Calculated properties

Calculations on ordered Ga0.5Al0.5P0.75As0.25 (Amm2, no. 38) (+2.4% axial strain in the [010] direction) with PBE yield an average volume per atom of 21.8 A^3/atom.

Calculations on WC-type NbN (P-6m2) (at 9 GPa) with AM05 yield an average volume per atom of 10.5 A^3/atom. As measured, NbN (P-6m2) at ambient pressure has a volume of 10.44 Å³/atom (diffraction).

With PBE, we obtain for alpha-MnTe (P63/mmc) (-2% biaxial strain in the (0001) plane) (remark: doubtful) an average volume per atom of 23.3 A^3/atom. Experiment gives unstrained MnTe (P63/mmc) a volume of 25.20 Å³/atom (diffraction).

Calculations on ordered Ga2S1.5Se1.5 (P2/m, no. 10) with LDA yield an average volume per atom of 19.9 A^3/atom.

Calculations on SiC (carborundum) (R-3m, no. 166) with GFN1-xTB (tight binding) yield an average volume per atom of 11.7 A^3/atom. In experiments on SiC (R3m), the volume is 10.33 Å³/atom (diffraction).

Calculations on Pt5InP (P4/mmm, no. 123) ((001)-plane biaxial strain: +0.75%) with PBEsol yield an average volume per atom of 15.7 A^3/atom.

With SevenNet-0+D3(BJ) (machine-learned potential), we obtain for ordered Sn0.5Si0.5O2 (Cmmm, no. 65) ((001)-plane biaxial strain: -0.75%) an average volume per atom of 10.0 A^3/atom.

Calculations on ordered Al0.75In0.25 (I4/mmm, no. 139) ((001)-plane biaxial strain: -1%) with RPBE (remark: doubtful: the k-mesh, or the interpolation on it, may be too coarse) yield an average volume per atom of 19.5 A^3/atom.

With WC, we obtain for LaScO3 (lanthanum scandium oxide) (P3m1, no. 156) (at 4.5 GPa) an average volume per atom of 13.1 A^3/atom. In the lab, LaScO3 (Pnma) at ambient pressure shows a volume of 13.31 Å³/atom (diffraction).

Calculations on rhombohedral BaTiO3 (R3m) (-0.8% biaxial strain in the (0001) plane) with optB86b-vdW+U (remark: doubtful) yield an average volume per atom of 12.9 A^3/atom. Experiment gives unstrained BaTiO3 (R3m) a volume of 12.83 Å³/atom (diffraction).

With MACE-MPA-0 (machine-learned potential), we obtain for B2 nickel monoaluminide (Pm-3m, no. 221) ((001)-plane biaxial strain: -1%) an average volume per atom of 11.9 A^3/atom. In the lab, unstrained NiAl (Pm-3m) shows a volume of 11.96 Å³/atom (diffraction).

Calculations on NbTi3O8 (C2/m, no. 12) with GFN1-xTB (tight binding) yield an average volume per atom of 9.4 A^3/atom.

With PET-MAD-S 1.6 (machine-learned potential), we obtain for SiO2 (C2/c) an average volume per atom of 14.4 A^3/atom. In the lab, SiO2 (C2/c) shows a volume of 17.22 Å³/atom (diffraction).

Calculations on ordered Ge1.5Si1.5N4 (Imm2, no. 44) with PET-OMat-S+D3(BJ) (machine-learned potential) yield an average volume per atom of 9.1 A^3/atom.

Calculations on GeSn2N4 (Pm, no. 6) with PBE yield an average volume per atom of 15.3 A^3/atom.

Calculations on hexagonal cesium magnesium trichloride (+1.5% axial strain in the [0001] direction) with r²SCAN+rVV10 yield an average volume per atom of 27.6 A^3/atom.

With PBEsol, we obtain for face-centered cubic erbium metal (+1.6% axial strain in the [001] direction) an average volume per atom of 30.4 A^3/atom. As measured, unstrained Er (P63/mmc) has a volume of 30.50 Å³/atom (43 K, diffraction).

With MACE-MPA-0 (machine-learned potential), we obtain for Zr2Ti2CN3 (R-3m) (-0.75% biaxial strain in the (0001) plane) an average volume per atom of 11.0 A^3/atom.

With Stillinger-Weber (force field), we obtain for ordered Hg0.5Zn0.5Te (P-4m2, no. 115) an average volume per atom of 30.9 A^3/atom.

Calculations on Cd3SeTe2 (Imm2, no. 44) ((010)-plane biaxial strain: +0.75%) with WC yield an average volume per atom of 32.5 A^3/atom.

Calculations on Co (Fm-3m) (-0.5% uniaxial strain along [110]) with PBEsol yield an average volume per atom of 10.4 A^3/atom. Measurements on unstrained Co (Fm-3m) find a volume of 11.13 Å³/atom (diffraction).

With LDA, we obtain for HfTiO4 (I41/a) an average volume per atom of 10.2 A^3/atom.

Calculations on GeSn4C (Imm2, no. 44) with PBEsol yield an average volume per atom of 25.7 A^3/atom.

Calculations on C3Si (P-4m2, no. 115) with GFN1-xTB (tight binding) yield an average volume per atom of 8.2 A^3/atom.